{"compound": "AuCu", "space_group": "Pm-3m, #221", "system": "(001) in-plane biaxial strain of +2.4%, no out-of-plane cell relaxation", "method": "DFT-LDA", "density of states within about 0.2 eV of the Fermi level [states/eV per atom]": 0.319, "mean Fermi velocity [10⁵ m/s]": 10.41}
{"compound": "LiAgAl2Se4", "space_group": "I-4, #82", "method": "TASK", "mean electron mass [m_e]": 0.25}
{"compound": "Cl (chlorine)", "space_group": "Cmce, #64", "method": "rev-vdW-DF2", "remark": "without LO-TO splitting", "top optical phonon [cm-1]": 451, "measured": "highest zone-centre phonon 539 cm⁻¹ (Raman spectroscopy)"}
{"compound": "MoCu3S4", "space_group": "Imm2, #44", "method": "SevenNet-0 (machine-learned potential)", "transverse speed of sound in a polycrystal [km/s]": 1.729, "elastic Debye temperature [K]": 213.0}